Task: estimate the r2SCAN result for In3GaAs3Sb (Cm).
Answer: formation energy from the elements -0.32 eV/atom

Q: What does BLYP give for Hf4Ti2SiGe3 (Amm2) (-1.2% uniaxial strain along [100])?
A: The electronic DOS in a window of about ±0.2 eV centered on the Fermi energy is 0.902 states/eV per atom.

Q: What does N12 give for antiperovskite Ba3SnO (Pm-3m) (at 2 GPa)?
A: The volume is 30.2 Å^3/atom.
Measurements on Ba3SnO (Pm-3m) at ambient pressure find a volume of 32.34 Å³/atom (diffraction).

Task: estimate the SevenNet-0 (machine-learned potential) result for Cs2SrSnGeS4 (Cm).
Answer: volume 32.6 Å^3/atom

Task: estimate the MACE-MPA-0 (machine-learned potential) result for ZrTaMo6 (Amm2) (remark: without LO-TO splitting).
Answer: highest phonon wavenumber at q = 0 (without LO–TO splitting) 232 cm^-1

Q: What does PBEsol give for WO3 (tungsten trioxide) (Pbcn) (+1.2% uniaxial strain along [001])?
A: The volume is 13.7 Å^3/atom.
Experiment gives unstrained WO3 (P21/c) a volume of 13.22 Å³/atom (diffraction).

Q: What does LDA give for NaBaVF6 (P312) (+1% biaxial strain in the (0001) plane, other dimensions held)?
A: The max. atomic spin moment m_s is 1.712 μ_B, the strain energy is 1.361 meV atom⁻¹ and the mean in-plane stress σ_∥ (positive = tensile) is 1.376 GPa.

Task: estimate the HSE06 result for Fe5Co2Ni5 (C2/m) (+3.38% shear strain between [010] and [001]).
Answer: magnetization M 1.89 μB/atom

Q: What does WC give for LaGaO3 (Imma)?
A: The formation energy from the elements is -2.92 eV/atom.

Q: What does mBEEF give for TiTaCo3Ir (R3m)?
A: The calculated band-gap energy is 0.00 eV.

Q: What does PET-OMAD-S (machine-learned potential) give for SrTiSb2 (R-3m)?
A: The bulk modulus is 55 GPa.

Q: What does r2SCAN-L give for Ni2Cu (Immm)?
A: The electronic DOS in a window of about ±0.2 eV centered on the Fermi energy is 1.365 states/eV per atom, the average Fermi velocity is 2.255 10⁵ m/s, the spin polarization around the Fermi energy is -73.63 % and the max. atomic spin moment m_s is 0.524 μ_B.

Task: estimate the PBEsol result for CrFe4Rh (F-43m) (+0.75% biaxial strain in the (001) plane) (remark: doubtful).
Answer: magnetization M 0.92 μB/atom

Task: estimate the r2SCAN result for LaNi7O12 (Im-3) (at 6 GPa).
Answer: volume 9.1 Å^3/atom

Task: estimate the GFN1-xTB (tight binding) result for ordered Si0.5Ge0.5 (P-6m2) (+1.5% biaxial strain in the (10-10) plane, other dimensions held).
Answer: strain energy 5.541 meV atom⁻¹ and mean in-plane stress σ_∥ (positive = tensile) 2.436 GPa

Task: estimate the rev-vdW-DF2 result for WPbS2Se2 (P3m1).
Answer: formation energy from the elements -0.11 eV/atom

Q: What does PBEsol give for Mo3Co3Ni2 (Pmm2)?
A: The electronic DOS in a window of about ±0.2 eV centered on the Fermi energy is 1.085 states/eV per atom, the spin polarization around the Fermi energy is -28.10 %, the Hill shear modulus is 73.49 GPa, the Hill-averaged Young's modulus is 200.5 GPa, the max. atomic spin moment m_s is 1.463 μ_B and the isotropic Poisson ratio (VRH) is 0.364.

Task: estimate the HSE06 result for Ca2NiN2 (C2/m) (+0.5% uniaxial strain along [010]).
Answer: volume 15.2 Å^3/atom
Experimentally, unstrained Ca2NiN2 (I4/mmm) has a volume of 15.56 Å³/atom (297 K, diffraction).

Q: What does PBEsol+D3(BJ) give for Ga4TeS3 (Pm) (P1 order with 39% unlike pairs) (remark: doubtful: it includes the strain energy of another functional's geometry)?
A: The formation energy from the elements is -0.60 eV/atom.

Q: What does PET-OMat-S (machine-learned potential) give for C15 NbCo2?
A: The longitudinal sound speed in the polycrystalline material is 6.166 km/s, the transverse acoustic velocity v_T in polycrystalline form is 3.474 km/s and the Debye characteristic temperature from elastic data is 493.9 K.
As measured, it has a Debye temperature of 495 K (MgCu2 type, calorimetric, extrapolated to 0 K).

Task: estimate the r2SCAN result for Sr3MnFeO7 (Cmmm).
Answer: magnetization M 0.58 μB/atom

Q: What does HSE06+D3 give for N (nitrogen) (Cmcm) (at 3 GPa)?
A: The average electron effective mass is 1.55 mₑ.

Q: What does PBEsol give for WFe2AuN (P4/mmm) (remark: not the ground state)?
A: The formation energy from the elements is -0.05 eV/atom.

Task: estimate the BEEF-vdW result for K2LaRuO6 (Fm-3m).
Answer: electronic DOS in a window of about ±0.2 eV centered on the Fermi energy 0.549 states/eV per atom

Q: What does PBEsol give for NbGaF3 (Pm-3m)?
A: The formation energy from the elements is -1.62 eV/atom.

Q: What does rev-vdW-DF2 give for WTiMo2S8 (Imm2)?
A: The volume is 18.0 Å^3/atom.

Q: What does PBEsol give for Ga5AlN2As4 (Cm) (-3% uniaxial strain along [001]) (remark: doubtful: the average over energy may be far from the value at the Fermi level itself, and can even change the other way)?
A: The electronic DOS in a window of about ±0.4 eV centered on the Fermi energy is 0.047 states/eV per atom.

Q: What does LMBJ give for SnAu2F8 (P-1) (remark: doubtful)?
A: The direction-averaged hole mass m_h (harmonic mean) is 5.629 mₑ.

Task: estimate the r2SCAN result for V3Ru2 (P4/mmm).
Answer: cell length a 2.977 Å, lattice parameter c 15.01 Å, density ρ 8.863 g/cm^3, mean nearest-neighbour distance 2.565 Å, shortest center-to-vertex distance in the V coordination polyhedron 2.548 Å and longest center-to-vertex distance in the V coordination polyhedron 3.033 Å

Q: What does PBEsol+U give for ordered Sr0.75Ca0.25O (Pm-3m)?
A: The isotropic Poisson ratio (VRH) is 0.235, the longitudinal sound speed in the polycrystalline material is 6.209 km/s, the transverse acoustic velocity v_T in polycrystalline form is 3.653 km/s and the Debye characteristic temperature from elastic data is 477.6 K.

Q: What does PBEsol+SOC give for ScGe3 (P63/mmc) (remark: doubtful)?
A: The electronic DOS in a window of about ±0.2 eV centered on the Fermi energy is 0.531 states/eV per atom.

Task: estimate the OFR2 result for ZrRhPdPt (Pmmm).
Answer: volume 15.5 Å^3/atom